Calculated properties

HSE06 hybrid DFT predicts that NbTiSi2 (Amm2) has an enthalpy of formation of -0.8 eV per atom.

N12 gives Lu3AuO6 (P-1) an enthalpy of formation of -2.7 eV per atom.

r2SCAN+D3(BJ) predicts that TePBr (P3m1) has a hole conductivity effective mass (directional harmonic mean) of 0.634 m_0.

HSE06 hybrid DFT predicts that YZrCu2 (Fm-3m) (remark: doubtful) has an enthalpy of formation of -0.1 eV per atom.

TM predicts that YAu5 (P6/mmm) (in the YZn5 lattice) has a calculated E_g of 0.0 eV.

r2SCAN meta-GGA predicts that A15 Cr3Ge (under biaxial strain of -4.5% in the (111) plane) has a unit-cell parameter a of 4.470 Å, a volumetric mass density of 8.542 g/cm^3, an average nearest-neighbour interatomic distance of 2.289 Å, a shortest Cr–neighbor distance in the first coordination shell of 2.235 Å, a first-shell Cr bond distance (max.) of 2.871 Å and a strain perpendicular to the (111) plane of 3.694 %. Experimentally, unstrained Cr3Ge (cubic, Pm-3n) has a density of 7.68 g/cm³ (theoretical). Experimentally, unstrained Cr3Ge (β-W type, Pm-3n) has a = 4.623 Å.

DFT (PBEsol) predicts that RbPN2 (Fd-3m) has a unit-cell parameter a of 7.492 Å, a volumetric mass density of 4.562 g/cm^3 and an average nearest-neighbour interatomic distance of 1.993 Å.

DFT (PBEsol) predicts that Ni4PtAl5 (P4/mmm) (remark: without LO-TO splitting) has a highest phonon wavenumber at q = 0 (without LO–TO splitting) of 375 cm⁻¹.

DFT-LDA gives TaV2CN2 (Cm) an average DOS within approximately ±0.2 eV of the Fermi level of 0.611 states/eV per atom.

DFT (PBEsol) predicts that LaCuSi (P-6m2) has an intrinsic resistivity at 300 K of 51 μΩ cm.

HSE06 hybrid DFT predicts that B2PAs (I-42d) has a calculated E_g of 1.9 eV.

r2SCAN meta-GGA gives LiBa4AgC2O10 (I-42m) an electron effective mass of 1.72 m_0.

HISS predicts that MgScZnGa (Pmmm) has an average DOS within approximately ±0.2 eV of the Fermi level of 0.263 states/eV per atom and a mean magnitude of the group velocity on the Fermi surface of 9.170 10⁵ m/s.

PET-MAD-S 1.6 (machine-learned potential) predicts that A15 V3Si (Pm-3n) (-2% uniaxial strain along [110]) has a volume of 13 A^3/atom. In the lab, unstrained V3Si (Pm-3n) shows a volume of 13.15 Å³/atom (diffraction).

DFT-LDA predicts that Cd4S3O (Cm) has a volume of 22 A^3/atom.

r2SCAN meta-GGA gives Be2CdZnS4 (P3m1) a static k value of 8.

r2SCAN meta-GGA gives MgGa2SiP4 (I-42m) an orientationally averaged refractive index in the long-wavelength limit of 2.951.

PET-OMat-S (machine-learned potential) predicts that CV2 (P-3m1) (+2% uniaxial strain along [0001]) has a volume of 11 A^3/atom. Experiment gives unstrained CV2 (Pbcn) a volume of 10.99 Å³/atom (diffraction).

r2SCAN meta-GGA gives La2Ni2AsP (P-6m2) an average DOS within approximately ±0.2 eV of the Fermi level of 0.408 states/eV per atom, a directionally averaged bare plasma frequency of 2.624 eV, an in-plane Drude plasma frequency of 2.989 eV, a ħω_p,c of 1.669 eV, a direction-averaged ρλ of 29.43 10⁻¹⁶ Ω m² and a resistivity–mean free path product in the basal plane of 23.34 10⁻¹⁶ Ω m².

DFT (PBEsol) gives LaYTl2Te2S2 (P2/m) (remark: doubtful) an average electronic part of the relative permittivity of 9.116 and an orientationally averaged refractive index in the long-wavelength limit of 3.019.

HSE06 hybrid DFT predicts that CrAg3Se4 (P-43m) (remark: doubtful: the cell isn't fully relaxed) has an average DOS within approximately ±0.2 eV of the Fermi level of 0.547 states/eV per atom, a spin polarisation of the electronic states near the Fermi level of 17.51 %, a polycrystalline shear modulus in the Voigt-Reuss-Hill approximation of 2.96 GPa, an aggregate Young's modulus Y (VRH) of 8.41 GPa, an elastic modulus C11 of 31.59 GPa and an elastic modulus C12 of 11.03 GPa.

GFN1-xTB (tight binding) gives 3R-WS2 (R3m) (-1.6% uniaxial strain along [1-100]) (remark: doubtful: it relaxed to a cell whose proportions differ from the given one's by over 8%) a volume of 17 A^3/atom. When unstrained WS2 (R3m) is measured, the volume is 17.74 Å³/atom (diffraction).

r2SCAN+rVV10 gives Ge2BiSbS5 (R3m) (remark: without LO-TO splitting) a highest phonon wavenumber at q = 0 (without LO–TO splitting) of 291 cm⁻¹.

HSE06 hybrid DFT gives Zr2V2CN (P2/m) an enthalpy of formation of -0.9 eV per atom.